Compound & Space group & System & expt. & Functional & Remark & Result \\
\hline
TiTaRu$_3$Al$_3$ & Pmm2 & - & - & HSE06 hybrid DFT & - & electronic DOS in a window of about ±0.2 eV centered on the Fermi energy 0.364 states/eV per atom \\
AgCu$_2$ZrSe$_4$ & I$\bar{4}$2m & - & - & DFT (PBEsol) & - & electronic DOS in a window of about ±0.2 eV centered on the Fermi energy 0.765 states/eV per atom \\
infinite-layer CaCuO$_2$ & - & - & - & DFT-LDA & - & electronic DOS in a window of about ±0.2 eV centered on the Fermi energy 0.175 states/eV per atom; Fermi-surface average of v$_F$ 6.680 10⁵ m/s \\
K2NiF4-type Sr$_2$VO$_4$ & - & (100) plane strained biaxially by -1% & - & DFT-LDA & - & electronic DOS in a window of about ±0.2 eV centered on the Fermi energy 0.335 states/eV per atom; spin polarization ratio near the Fermi energy 80.17 %; max. atomic spin moment m$_s$ 0.660 μB \\
CsCl-type CuZr & - & - & - & DFT-LDA & - & electronic DOS in a window of about ±0.2 eV centered on the Fermi energy 1.338 states/eV per atom; Fermi-surface average of v$_F$ 3.055 10⁵ m/s \\
Ta$_6$InBi & Pm$\bar{3}$ & - & - & v2-sregTM & - & electronic DOS in a window of about ±0.2 eV centered on the Fermi energy 1.180 states/eV per atom \\
BaMn$_2$Ge$_2$ & I4/mmm & (001) plane strained biaxially by +1% & unstrained BaMn2Ge2 (I4/mmm): ordered moment 3.66 μB (for Mn, 2 K, neutron powder diffraction) & r2SCAN meta-GGA & - & electronic DOS in a window of about ±0.2 eV centered on the Fermi energy 0.600 states/eV per atom; spin polarization ratio near the Fermi energy -0.66 %; max. atomic spin moment m$_s$ 3.191 μB \\
Ti$_2$W$_2$Co$_2$NiPt & Cmmm & (001) plane strained biaxially by +1% & - & DFT (PBEsol) & - & electronic DOS in a window of about ±0.2 eV centered on the Fermi energy 0.933 states/eV per atom; ΔE vs. the undeformed cell 2.044 meV atom⁻¹; mean biaxial stress (tension positive) 2.530 GPa \\
YMn2Sn2 & I4/mmm & - & - & r2SCAN meta-GGA & not the ground state & electronic DOS in a window of about ±0.2 eV centered on the Fermi energy 0.379 states/eV per atom; spin polarization ratio near the Fermi energy -41.63 %; max. atomic spin moment m$_s$ 3.961 μB \\
CoNi$_2$In$_3$ & P$\bar{3}$m1 & - & - & DFT (PBEsol) & - & electronic DOS in a window of about ±0.2 eV centered on the Fermi energy 0.721 states/eV per atom; spin polarization ratio near the Fermi energy -25.88 %; max. atomic spin moment m$_s$ 0.495 μB; E$_{MCA}$ (positive: easy axis, negative: easy plane) 0.001 meV atom⁻¹; MCA energy density (+ easy axis, − easy plane) 0.013 MJ/m³; orbital magnetic moment of the most magnetic element 0.053 μB \\
Ti$_2$Cu$_3$ & I4/mmm & - & - & optB88-vdW & - & electronic DOS in a window of about ±0.2 eV centered on the Fermi energy 0.862 states/eV per atom; spin polarization ratio near the Fermi energy -7.38 %; max. atomic spin moment m$_s$ 0.303 μB \\
MoRh$_8$ & I4/mmm & (001) plane strained biaxially by -3% & - & r2SCAN meta-GGA & - & electronic DOS in a window of about ±0.2 eV centered on the Fermi energy 0.961 states/eV per atom; ΔE vs. the undeformed cell 39.28 meV atom⁻¹; mean biaxial stress (tension positive) -15.51 GPa \\
Y$_4$STe$_5$ & C2/m & at the lattice parameters of Sc$_4$STe$_5$ & - & BEEF-vdW & - & electronic DOS in a window of about ±0.2 eV centered on the Fermi energy 0.310 states/eV per atom \\
Mg$_2$La$_2$Sb$_2$O & I4/mmm & - & - & r2SCAN-L & - & electronic DOS in a window of about ±0.2 eV centered on the Fermi energy 0.579 states/eV per atom \\
HfNbSeTe$_3$ & Pm & - & - & HSE06 hybrid DFT & - & electronic DOS in a window of about ±0.2 eV centered on the Fermi energy 0.422 states/eV per atom \\
BaPbAu$_2$As$_2$ & P$\bar{3}$m1 & at the lattice parameters of BaCaAu$_2$As$_2$ & - & AM05 & - & electronic DOS in a window of about ±0.2 eV centered on the Fermi energy 0.106 states/eV per atom \\